DFT results

At the GFN1-xTB (tight binding) level, alpha-Si3N4 (under biaxial strain of -0.75% in the (0001) plane) shows an atomic volume of 11 Å³ per atom. Experimentally, unstrained Si3N4 (P31c) has a volume of 10.49 Å³/atom (diffraction).

At the DFT (LDA) level, Zr12MnCoTe4 (#189) shows an a-axis length of 7.680 angstrom, a c-axis lattice parameter of 7.072 angstrom, a crystal density of 7.901 g/cm3, a mean distance to the closest neighbouring atom of 2.760 angstrom, a smallest first-neighbour distance of manganese of 2.549 angstrom and a longest Mn–neighbour distance in the first coordination sphere of 2.549 angstrom.

According to MACE-MPA-0 (machine-learned potential), CaPbTi2O6 (#123) has an atomic volume of 12 Å³ per atom.

At the SevenNet-l3i5 (machine-learned potential) level, IrCo3GeSi3 (#146) (remark: without LO-TO splitting) shows a highest Γ-point phonon frequency of 401 cm-1.

At the DFT (r2SCAN) level, HfSnSi2O8 (#3) (under biaxial strain of +2% in the (010) plane) shows an atomic volume of 11 Å³ per atom.

At the DFT (PBEsol) level, GaScO3 (#155) shows a minimum optical phonon frequency ω_min at the Γ point (imaginary modes negative) of 170.8 cm-1.

At the DFT (LDA) level, SiSn (#156) shows an electronic density of states near the Fermi level (within about 0.2 eV) of 0.174 states/eV per atom.

At the PBE0@PBE level, a two-dimensional structure of PbZnTe2 (both in-plane lattice constants changed by +0.5%) shows a calculated lowest direct bandgap of 2.468 eV.

At the DFT (LDA) level, WMoS2Se2 (#6) (remark: doubtful: it includes the strain energy of another functional's geometry) shows an E_f of -0.9 eV per atom.

At the PBE+D4 level, NaLiC2 (#44) (under biaxial strain of +2% in the (010) plane) shows an average electron effective mass of 1.13 m0.

According to DFT (PBEsol), PdPtNi2Si4 (#6) (uniaxial strain ε = +4.5% along [010]) has an electronic density of states near the Fermi level (within about 0.2 eV) of 0.242 states/eV per atom, a strain-induced change in total energy of 8.738 meV atom⁻¹ and a uniaxial stress (tension positive) of 5.072 GPa.

At the DFT (PBEsol) level, a two-dimensional structure of TaS2 shows an a-axis length of 3.299 angstrom, a mean distance to the closest neighbouring atom of 2.462 angstrom and a vertical height h between the lowest and highest atoms of 3.120 angstrom.

At the DFT (PBE) level, FeNiB2 (#26) (uniaxial strain ε = -0.75% along [100]) shows a longest Ni–neighbour distance in the first coordination sphere of 2.169 angstrom and an average Poisson strain of 0.261 %.

At the vdW-DF level, VWO5 (#107) shows an atomic volume of 17 Å³ per atom.

According to PBE+D3(BJ), Li2CuBi (#225) (8 GPa) has an electronic density of states near the Fermi level (within about 0.2 eV) of 0.302 states/eV per atom and a ⟨vF⟩ of 7.949 10⁵ m/s.

At the DFT (LDA) level, Na3Cl2I (#187) (remark: without LO-TO splitting) shows a highest Γ-point phonon frequency of 239 cm-1.

At the DFT (r2SCAN) level, Ba3HfTi2O9 (#25) (under biaxial strain of +0.8% in the (001) plane) shows a strain-induced change in total energy of 1.647 meV atom⁻¹ and an average of the two in-plane principal stresses (tension taken as positive) of 2.681 GPa.

At the HSE06@PBE level, HfSiC2 (R3m) (+2.25% biaxial strain in the (0001) plane) shows a calculated lowest direct bandgap of 2.244 eV.

According to DFT (PBEsol), Ag2NiSn (Fm-3m) has a crystal density of 10.01 g/cm3, a mean distance to the closest neighbouring atom of 2.767 angstrom, an a-axis length of 6.390 angstrom and a mean distance d_avg of the 8 nearest atoms from the Ag site of 2.767 angstrom.

According to r²SCAN+rVV10, Ge4Se3Te (#6) has an average electron effective mass of 0.27 m0.

At the DFT (PBE) level, WGeSi (I4mm) (-0.75% biaxial strain in the (001) plane) shows a minimum optical phonon frequency ω_min at the Γ point (imaginary modes negative) of 182.9 cm-1.

At the DFT (PBE) level, a two-dimensional structure of GaS shows a minimum optical phonon frequency ω_min at the Γ point (imaginary modes negative) of 69.11 cm-1.

At the DFT (PBEsol) level, Pt3Al (#221) shows an E_f of -0.7 eV per atom. Experiment gives Pt3Al (P4/mbm) a formation enthalpy of -280 kJ/mol (quoted from the de Boer 1988 and Pretorius 1991 compilations).

At the DFT (PBE) level, Cd4InGaO6 (#10) shows an atomic volume of 13 Å³ per atom.